Computed values

[GGA-PBEsol] Si7C (space group Amm2), -3% biaxial strain in the (010) plane: volume per atom = 17 Å³ per atom
[HSE] AgPb2Br5 (space group C2/c), at 0.5 GPa: theoretical VBM–CBM gap = 3.0 eV
[GGA-PBEsol] MgCd2C3N6 (space group C2/m): volume per atom = 12 Å³ per atom
[r²SCAN] BeCd2Se3 (space group P3m1): lowest zone-center optical phonon frequency (negative if imaginary) = 22.67 cm^-1, ε∞ (isotropic average) = 6.248, n∞ (orientational average) = 2.499
[AK13] Cd6Te5Se (space group Cm), +0.75% biaxial strain in the (010) plane: theoretical VBM–CBM gap = 1.7 eV
[vdW-DF3-opt1] Nb6IrPt (space group Pm-3) (remark: doubtful: it includes the strain energy of another functional's geometry): formation enthalpy = -0.4 eV/atom
[GGA-PBEsol] ZrTaNb (space group P3m1): lowest zone-center optical phonon frequency (negative if imaginary) = 104.9 cm^-1, phonon-limited in-plane resistivity ρab at 300 K = 66.76 μΩ-cm, phonon-limited resistivity along the c axis at 300 K = 46.21 μΩ-cm, EPC constant λ = 1.397, electronic mean free path ℓ at 300 K = 1.683 nm
[MS1] RhIn2 (space group P4/mmm), on the lattice of CoIn2: electronic density of states near the Fermi level (within about 0.2 eV) = 0.403 states/eV per atom, average electron speed at the Fermi level = 8.598 10⁵ m/s
[WC] Heusler Co2MnGa (space group Fm-3m), +1.5% uniaxial strain along [111]: magnetic moment per atom = 1.0 Bohr magnetons per atom; vs measured: unstrained Co2MnGa (L2_1 full Heusler, Fm-3m): saturation moment per atom 0.975 μB (single crystal, 50 K, vibrating sample magnetometry)
[PET-OMat-S+D3(BJ) (machine-learned potential)] ordered In0.2Al0.8Sb (space group Cm): formation enthalpy = 0.0 eV/atom
[B3LYP] PNbO4 (space group Cmcm): volume per atom = 17 Å³ per atom
[HSE] ordered In0.5Ga0.5As0.25Sb0.25P0.5 (space group Pm), at 0.5 GPa: theoretical VBM–CBM gap = 0.7 eV